Crystal, Symmetry, System, Theory, Remark, Result, expt.
L12 Pt3Cu, -, -, PBEsol, doubtful, mean Fermi velocity 4.141 10⁵ m/s, -
HfTiSi, P4/nmm, -, PBEsol+DMFT, -, largest lasting moment of a d shell in the paramagnet 0.276 μB; largest instantaneous moment of a d shell 1.654 μB; mass enhancement of the quasiparticles 1.224, -
RuRh3Al4, Pmmm, -, r2SCAN, -, phonon-limited resistivity at 300 K 3.0 μΩ cm, -
Ta2WB6, R-3m, -, rSCAN, -, formation energy -0.47 eV/atom, -
Ca2AuCuP2, P-6m2, "(10-10) biaxial strain, ε∥ = +1%, ε⊥ = 0", r2SCAN, -, "density of states within about 0.2 eV of the Fermi level 0.172 states/eV per atom; energy relative to the unstrained cell 2.094 meV/atom; mean in-plane stress, positive in tension 1.670 GPa", -
CsCd4P2As, P4/mmm, -, PBEsol, -, lowest optical phonon at the zone centre (negative if imaginary) 36.86 cm⁻¹, -
BaSrZnAs2, Cmc2_1, -, rev-vdW-DF2, -, volume 29.0 Å³/atom, -
LaNiO3, R-3c, -, BLYP, -, density of states within about 0.4 eV of the Fermi level 0.360 states/eV per atom; spin polarisation near the Fermi level -12.87 %; largest spin moment on one atom 0.253 μB, -
Al2B6N5P3, P3m1, -1.5% biaxial strain in the (0001) plane, GFN1-xTB (tight binding), -, theoretical band gap 0.00 eV, -
SrAgBi, I4_1md, -, PBEsol, -, lowest optical phonon at the zone centre (negative if imaginary) 25.73 cm⁻¹, -
BeIn2SiN4, I-42m, -, PET-OMAD-S (machine-learned potential), -, volume 11.6 Å³/atom, -
inverse spinel magnesium orthostannate, Imma, -, PBE0, -, theoretical band gap 5.20 eV, -
CaN2Cl2, C2/m, +0.8% biaxial strain in the (001) plane, r2SCAN+rVV10, -, "energy relative to the unstrained cell 0.404 meV/atom; mean in-plane stress, positive in tension 0.310 GPa", -
AuPd5As, P4/mmm, -, PBEsol, without LO-TO splitting, highest zone-center phonon frequency 243 cm-1, -
manganese aluminum, Pm-3m, under biaxial strain of +2% in the (111) plane, PBEsol, -, net magnetic moment 0.93 μB/atom, -
MgBePH, P3m1, -, MACE-MPA-0 (machine-learned potential), -, bulk modulus 61 GPa, -
Cu2TlAlSe4, I-4, -, r2SCAN, -, volume 23.6 Å³/atom, -
FrRuCl4F2, P-1, -, HSE06, not the ground state, largest spin moment on one atom 2.172 μB, -
CdGaAsS, R3m, -, LDA, -, lowest optical phonon at the zone centre (negative if imaginary) 50.22 cm⁻¹, -
ordered RbSe0.75S0.25, P3m1, -, rev-vdW-DF2, -, formation energy -0.98 eV/atom, -
Zn3Hg3Se2S4, Cm, -, optB88-vdW, doubtful: it includes the strain energy of another functional's geometry, formation energy -0.48 eV/atom, -
HfGeS2, R-3m, -, SOGGA, without LO-TO splitting, highest zone-center phonon frequency 361 cm-1, -
thallium hexafluoroarsenate, R-3m, at the lattice parameters of TlSbF6, r2SCAN, without LO-TO splitting, highest zone-center phonon frequency 662 cm-1, -
bismuth indate, R3c, -, r2SCAN50, -, volume 14.4 Å³/atom, BiInO3 (Pna21): volume = 13.99 Å³/atom (diffraction)
Cu2CdSnS2Te2, Fmm2, at a pressure of 2 GPa, PET-OMat-S (machine-learned potential), -, lowest optical phonon at the zone centre (negative if imaginary) 39.26 cm⁻¹, -
ordered TaW0.5Mo0.5P2, Amm2, -, PET-OMat-S (machine-learned potential), -, formation energy -0.72 eV/atom, -
Na2LiTaS4, P-42m, -, HSE06, -, theoretical smallest direct gap 4.333 eV, -
CaZrP2O8, C2/m, -, LDA, doubtful, hole mass (harmonic mean over directions) 3.529 m_e, -
MgCd5Te6, C222, sheared by +1.5% between the [010] and [001] axes, HSE06, without LO-TO splitting, highest zone-center phonon frequency 247 cm-1, -
Ga5Al2SbAs6, R3m, +3% uniaxial strain along [11-20], HSE06, -, volume 24.1 Å³/atom, -
GaFeN8, P-1, -, LAK, doubtful: it includes the strain energy of another functional's geometry, formation energy 0.57 eV/atom, -
SrCaPCl, P3m1, -, HSE06, -, theoretical smallest direct gap 2.769 eV, -